Formula & Symmetry & Case & Functional & Remark & Result & observed \\
\hline
TlI & Fm-3m & - & r²SCAN+rVV10 & - & calculated band gap 2.28 eV & TlI (Cmcm): band gap 2.8 eV \\
Ir2CuMnLaAs12 & P-1 & - & PBE & - & formation energy -0.35 eV per atom & - \\
trigonal molybdenum zirconium niobium nitride (Mo$_3$ZrNb$_2$N$_6$) & P3m1 & - & PET-OMat-S (machine-learned potential) & - & formation energy -0.70 eV per atom & - \\
trigonal ordered GaAs$_{0.5}$Sb$_{0.5}$ & P3m1 & - & LDA & - & calculated band gap 0.00 eV & GaAs0.5Sb0.5 (alloy, F-43m): band gap 0.81 eV \\
LaFe3B4O12 & R32 & +1.5% biaxial strain in the (0001) plane, other dimensions held & r2SCAN & not the ground state & calculated band gap 1.51 eV & - \\
SnGeSi2O8 & Pm & - & LDA & - & calculated band gap 2.25 eV & - \\
trigonal ZrSi$_2$Ge$_3$ & P3m1 & - & PBE & - & density 4.182 g/cm³; mean distance to the nearest neighbour 2.465 Å; lattice constant a 3.996 Å; lattice constant c 10.49 Å; mean distance from the Zr site to its 4 nearest neighbours 2.664 Å & - \\
orthorhombic bismuth fluoride (BiF$_3$) & Pnma & under biaxial strain of +1% in the (001) plane & PBEsol & - & longest distance from Bi to its first shell of neighbours 2.547 Å; strain normal to the (001) plane -0.865 % & - \\
orthorhombic cesium lithium tantalum oxide (CsLiTa$_2$O$_6$) & Pmm2 & - & PBE & - & calculated smallest direct gap 3.513 eV & - \\
monoclinic LuSbAs & C2 & -1.5% strain applied along the [010] axis & PBEsol & - & density of states within about 0.4 eV of the Fermi level 0.262 states/eV per atom; energy relative to the unstrained cell 2.637 meV/atom; uniaxial stress, positive in tension -2.585 GPa & - \\
rhombohedral ordered PbS$_{0.5}$Se$_{0.5}$ & R$\bar{3}$m & under an applied pressure of 2 GPa & MACE-MPA-0 (machine-learned potential) & without LO-TO splitting & highest zone-center phonon frequency 189 cm⁻¹ & - \\
hexagonal ordered Si$_{0.5}$Ge$_{0.5}$ & P6$_3$/mmc & - & LDA (VWN) & doubtful & density of states within about 0.2 eV of the Fermi level 0.357 states/eV per atom & - \\
monoclinic Rb$_2$GeSe$_3$ & C2/m & - & PBE0@PBE & - & calculated smallest direct gap 3.221 eV & - \\
monoclinic tantalum vanadium carbide (Ta$_2$VC$_3$) & C2/c & shear strain of +1.12% between the [100] and [010] directions & PET-MAD-S 1.6 (machine-learned potential) & - & energy relative to the unstrained cell 0.474 meV/atom; shear stress 1.413 GPa & - \\
cubic cadmium selenide (CdSe) & Fm$\bar{3}$m & - & PW91 & - & volume 23.4 Å³ per atom & CdSe (P63mc): volume 28.05 Å³/atom (diffraction) \\
rhombohedral Mn-Co-Pt-Al compound MnCoPt$_4$Al$_2$ & R$\bar{3}$m & under an applied pressure of 5 GPa & PBEsol & - & net magnetic moment 0.71 μB per atom & - \\
trigonal ZrV$_2$SSe$_5$ & P3m1 & at the lattice parameters of ZrSn$_2$SSe$_5$ & PBE+D3(BJ) & - & mean distance to the nearest neighbour 2.592 Å; mean distance from the V site to its 6 nearest neighbours 2.580 Å & - \\
trigonal Cd$_3$ZnSe$_2$Te$_2$ & P3m1 & - & HSE06@PBE & - & calculated band gap 0.92 eV & - \\
trigonal SnSi$_5$C$_4$Ge$_2$ & P3m1 & +2.4% strain applied along the [1$\bar{1}$00] axis & PBE & - & lattice constant a 3.467 Å; lattice constant c 17.34 Å; density 4.226 g/cm³; mean distance to the nearest neighbour 1.993 Å; shortest distance from Sn to its first shell of neighbours 2.143 Å; longest distance from Sn to its first shell of neighbours 2.150 Å & - \\
hexagonal Pd$_3$Co$_3$GeSi$_2$ & P$\bar{6}$ & - & PBEsol & - & density 9.142 g/cm³; mean distance to the nearest neighbour 2.358 Å; lattice constant a 6.042 Å; lattice constant c 3.590 Å; mean distance from the Co site to its 4 nearest neighbours 2.327 Å & - \\
orthorhombic InB$_2$N$_3$ & Fmm2 & - & LAK & - & mean electron effective mass 0.42 electron masses & - \\
cubic rubidium bismuth niobium oxide (Rb$_2$BiNbO$_6$) & Fm$\bar{3}$m & - & PBEsol & - & lowest optical phonon at the zone centre (negative if imaginary) 127.6 cm⁻¹ & - \\
tetragonal aluminium niobate (AlNbO$_4$) & P$\bar{4}$m2 & - & PBE & - & calculated smallest direct gap 2.281 eV & - \\
Cr3SiO8 & Pmmm & +1.6% uniaxial strain along [001] & PBEsol & - & density of states within about 0.4 eV of the Fermi level 0.335 states/eV per atom; spin polarisation near the Fermi level 98.16 %; largest spin moment on one atom 2.120 μB & - \\
trigonal Sn$_8$C$_7$Ge & P3m1 & (0001) plane strained biaxially by +1.6%, remaining dimensions unchanged & r2SCAN & - & density of states within about 0.4 eV of the Fermi level 0.115 states/eV per atom & - \\
trigonal tungsten platinum selenide (WPtSe$_4$) & P$\bar{3}$m1 & - & rev-vdW-DF2 & - & volume 21.4 Å³ per atom & - \\
Fe5Pd3Pt2 & R-3m & - & PBEsol & - & density of states within about 0.2 eV of the Fermi level 1.295 states/eV per atom; spin polarisation near the Fermi level -78.77 %; largest spin moment on one atom 3.057 μB & - \\
Ba2ScNbO6 & C2/m & on the lattice of Ba2NdNbO6 & PBEsol0 & - & calculated smallest direct gap 4.685 eV & - \\
cubic yttrium gallium nitride (YGa$_3$N$_4$) & Pm$\bar{3}$m & at the lattice parameters of YSc$_3$N$_4$ & PET-OMAD-S (machine-learned potential) & - & shear modulus (Hill average) 95.21 GPa; Young's modulus (Hill average) 226.5 GPa; elastic constant C11 200.4 GPa; elastic constant C12 82.01 GPa; elastic constant C44 130.9 GPa & - \\
orthorhombic copper aluminum telluride (CuAlTe$_2$) & Amm2 & - & rev-vdW-DF2 & - & volume 25.2 Å³ per atom & - \\
monoclinic ordered Ge$_{0.25}$Si$_{0.75}$ & C2/m & +1.5% strain applied along the [100] axis & Tersoff (force field) & - & volume 20.8 Å³ per atom & - \\
Ge2CSe6 & C222 & at 1.5 GPa & LDA & - & volume 28.5 Å³ per atom & - \\